Simulation summary

- Pd2AuBi4 (10-11) surface [R-3m], 3.9 Å thin film: r2SCAN calculated band gap Eg 0.0 eV
- AgGaSe2 [Pna21]: HSE06 calculated band gap Eg 1.5 eV; vs experiment: AgGaSe2 (Pna21): band gap 1.83 eV (nanostructure, UV-vis absorption edge extrapolation)